DFT results

r2SCAN+rVV10 run on HfZrS3Te in P3m1 finished: volume = 24.8 Å³/atom
LC-ωPBE+SOC run on Ga7P2As2Sb3 in I-4m2, lattice fixed to that of In7P2As2Sb3 finished: theoretical band gap = 3.06 eV
N12 run on Ag2HgSiO4 in I-42m finished: energy of formation = -1.10 eV/atom
DFT-HSE06 run on MgCu2In2S5 in Cm finished: theoretical band gap = 1.30 eV
rVV10 run on RbTaOI3Br in P1 finished: bulk modulus = 21 GPa
PET-MAD-S 1.6+D3(BJ) (machine-learned potential) run on Se in C2/m finished: lowest optical phonon at the zone centre (negative if imaginary) = -85.53 cm⁻¹
HISS run on HfZrSi4C6 in Cm finished: theoretical band gap = 1.54 eV
DFT-r2SCAN run on stannite Cu2ZnSnS4 (remark: without LO-TO splitting) finished: top optical phonon = 349 cm-1; vs lab value: Cu2ZnSnS4 (I-4): highest zone-centre phonon 352 cm⁻¹ (single crystal, polarised Raman scattering)
HSE06+D3(BJ) run on NbS2Cl2 in C2/m finished: theoretical band gap = 2.44 eV; vs lab value: band gap 1.89 eV (single crystal, 298 K, indirect, optical absorption)
DFT-HSE06 run on CaPtSiGe2 in I4mm, -1.2% equibiaxial strain in (110) finished: density of states within about 0.2 eV of the Fermi level = 0.269 states/eV per atom, energy relative to the unstrained cell = 2.543 meV/atom, mean in-plane stress, positive in tension = -1.808 GPa
DFT-HSE06 run on SiGe2 in C2221 finished: theoretical band gap = 1.34 eV
MACE-MPA-0 (machine-learned potential) run on TiTaP in Pmmn (remark: doubtful: it relaxed to a cell whose proportions differ from the given one's by over 8%) finished: lowest optical phonon at the zone centre (negative if imaginary) = 113.5 cm⁻¹
r2SCAN+SOC run on HgRhF6 in R-3 finished: net moment = 0.12 μB/atom
r2SCAN+D3(BJ)-ATM run on CdBi2HfO6 in R3 (remark: doubtful) finished: hole mass (harmonic mean over directions) = 1.883 m_e
r2SCAN+rVV10 run on Ag2TeI6 in P-31m (remark: doubtful) finished: hole mass (harmonic mean over directions) = 0.824 m_e
PET-MAD-S 1.6 (machine-learned potential) run on CuSnBiTe in R3m (remark: without LO-TO splitting) finished: top optical phonon = 185 cm-1
DFT-r2SCAN run on Cd2Mg5Se7 in R3m finished: elastic constant C13 = 33.48 GPa, elastic constant C33 = 82.93 GPa, elastic constant C44 = 14.62 GPa, Poisson's ratio (Hill average) = 0.348, longitudinal speed of sound in a polycrystal = 4.285 km/s, transverse speed of sound in a polycrystal = 2.067 km/s
DFT-PBEsol run on BaSr2CaZn in P4/mmm finished: elastic constant C33 = 30.91 GPa, elastic constant C44 = 7.49 GPa, Drude plasma energy (in the basal plane) = 2.207 eV, Drude plasma energy (along c) = 2.376 eV, resistivity times mean free path, ρλ (in the basal plane) = 27.74 10⁻¹⁶ Ω m², resistivity times mean free path, ρλ (along c) = 27.09 10⁻¹⁶ Ω m²
MACE-MPA-0 (machine-learned potential) run on K2NaBi in P63/mmc, -2% equibiaxial strain in (0001) finished: lowest optical phonon at the zone centre (negative if imaginary) = 31.42 cm⁻¹
EV93 run on zinc-blende CdS in F-43m, +2% uniaxial strain along [110], other dimensions held finished: theoretical band gap = 1.73 eV; vs lab value: unstrained CdS (zincblende, F-43m): band gap 2.4 eV (300 K, direct)
DFT-r2SCAN run on Ba2SrSnO in P4/mmm finished: energy of formation = -1.63 eV/atom
optPBE-vdW run on PtCuAl in Imm2 finished: theoretical band gap = 0.00 eV
DFT (LDA) run on Rb2AlF6 in P-3m1 finished: energy of formation = -3.09 eV/atom
PET-MAD-S 1.6+D3(BJ) (machine-learned potential) run on Na2LiSb in P63/mmc (remark: doubtful) finished: mean lattice thermal conductivity at 300 K = 3.083 W/(m K), lattice thermal conductivity across the c axis at 300 K = 3.330 W/(m K), lattice thermal conductivity along the c axis at 300 K = 2.589 W/(m K), mean lattice thermal conductivity at 300 K with a single isotope of each element = 3.107 W/(m K)